GFN1-xTB (tight binding) run on lead selenide (PbSe) (space group Cmcm), +1.2% uniaxial strain along [100] (remark: doubtful: it relaxed to a cell whose proportions differ from the given one's by over 8%) finished: volume = 26 Å³/atom; vs experiment: unstrained PbSe (Fm-3m): volume = 28.67 Å³/atom (298 K, diffraction)
r²SCAN run on LaPdFeGe2 (space group F222), -1.6% biaxial strain in the (001) plane finished: density of states within about 0.4 eV of the Fermi level = 0.556 states/eV per atom, largest spin moment on one atom = 2.791 μB
optB88-vdW run on Mo3WS8 (space group Imm2), +2% biaxial strain in the (010) plane finished: volume = 19 Å³/atom
PBE+D3(BJ) run on TaSn2S3Se3 (space group P3m1), at 0.5 GPa finished: lattice constant a = 3.619 Å, lattice constant c = 17.61 Å, density = 6.247 g/cm³, mean distance to the nearest neighbour = 2.599 Å, shortest distance from Ta to its first shell of neighbours = 2.624 Å, longest distance from Ta to its first shell of neighbours = 2.626 Å
LAK run on Mg10TlGa (space group C2) finished: density of states within about 0.4 eV of the Fermi level = 0.338 states/eV per atom
GGA-PBE run on NbW2Mo (space group P2/m), +2% biaxial strain in the (001) plane finished: volume = 17 Å³/atom
GW (G₀W₀@PBE) run on rock-salt strontium oxide (space group Fm-3m) finished: theoretical smallest direct gap = 5.216 eV; vs experiment: smallest direct gap = 5.79 eV (NaCl type, single crystal, 2 K, direct gap at X point)
revPBE run on Ca2CoAg (space group P4/mmm), +2% biaxial strain in the (001) plane finished: theoretical band gap = 0.0 eV
GGA-PBE run on RhCo3 (space group Pmm2), -1.5% uniaxial strain along [001] finished: lattice constant a = 2.613 Å, lattice constant b = 4.134 Å, lattice constant c = 4.362 Å, density = 9.856 g/cm³, mean distance to the nearest neighbour = 2.505 Å, shortest distance from Co to its first shell of neighbours = 2.478 Å
r²SCAN run on MnMoN2 (space group P-6m2) finished: volume = 10 Å³/atom
PET-OMat-S (machine-learned potential) run on FeAuB8 (space group C2/m) finished: bulk modulus = 186 GPa
GGA-PBE run on SnSi4C5 (space group P3m1) (remark: without LO-TO splitting) finished: highest zone-center phonon frequency = 904 cm-1
PET-OMat-S (machine-learned potential) run on Sc5Al2N7 (space group R-3m), +1.5% biaxial strain in the (0001) plane, other dimensions held finished: energy relative to the unstrained cell = 7.476 meV/atom, mean in-plane stress, positive in tension = 7.304 GPa
GW (G₀W₀@PBE) run on CdTiPAs (space group R3m) finished: theoretical smallest direct gap = 1.877 eV
PBE+D3 run on α-LiSiNO, -3.6% uniaxial strain along [010] finished: hole mass (harmonic mean over directions) = 2.295 m_e
r²SCAN run on LaNi2Sn2 (space group I4/mmm), at 8 GPa finished: lattice constant a = 4.368 Å, lattice constant c = 10.17 Å, density = 8.449 g/cm³, mean distance to the nearest neighbour = 2.642 Å, shortest distance from Sn to its first shell of neighbours = 2.464 Å, longest distance from Sn to its first shell of neighbours = 2.464 Å; vs experiment: LaNi2Sn2 (CeAl2Ga2 type, I4/mmm) at ambient pressure: a = 4.461, c = 10.19 Å